PET-OMat-S (machine-learned potential) predicts that Au2Sn (Cmc2_1, #36) has a cell volume per atom of 21.4 A^3/atom.

Stillinger-Weber (force field) gives Hg6S5Se (P3m1, #156) a cell volume per atom of 25.6 A^3/atom.

DFT (r2SCAN) gives Ag2CdSiSe4 (I-42m, #121) a cell volume per atom of 25.7 A^3/atom.

DFT (r2SCAN) gives MgZrTiO5 (Cmc2_1, #36) a cell volume per atom of 12.4 A^3/atom.

DFT (r2SCAN) predicts that LaRh2B2N (I4/mmm, #139) has a cell volume per atom of 12.6 A^3/atom.

WC predicts that Cs2NaSbBr6 (Fm-3m, #225) has a cell volume per atom of 36.0 A^3/atom.

DFT (r2SCAN) predicts that LuAgSn (P63mc) has a cell volume per atom of 22.8 A^3/atom.

PET-OMat-S (machine-learned potential) predicts that β-NaS (P6_3/mmc, #194) ((0001) in-plane biaxial strain of +1%) has a cell volume per atom of 23.0 A^3/atom. Experimentally, unstrained NaS (R-3m) has a volume of 26.23 Å³/atom (diffraction).

DFT (LDA) predicts that TaGa2Al (I4/mmm, #139) has a cell volume per atom of 15.0 A^3/atom.

GAM gives SiGe (R3, #146) (P = 7.5 GPa) a cell volume per atom of 18.5 A^3/atom.

SG4 predicts that InGa3SbAs3 (Pm, #6) has a cell volume per atom of 25.3 A^3/atom.

DFT-PBEsol predicts that CdBe4SSe4 (I-4m2, #119) has a cell volume per atom of 18.2 A^3/atom.

DFT-PBEsol predicts that Be4SeO3 (P-43m, #215) has a cell volume per atom of 9.1 A^3/atom.

DFT (LDA) gives Ca4AsSeSCl (I-4m2, #119) (under uniaxial strain of +0.5% in the [100] direction) a cell volume per atom of 23.8 A^3/atom.

r²SCAN+D3(BJ) gives PtPdTe3S (Cm) a cell volume per atom of 22.5 A^3/atom.

HSE06+D3(BJ) predicts that Ga3TeSe2 (Cm) (-1% biaxial strain in the (001) plane) has a cell volume per atom of 25.0 A^3/atom.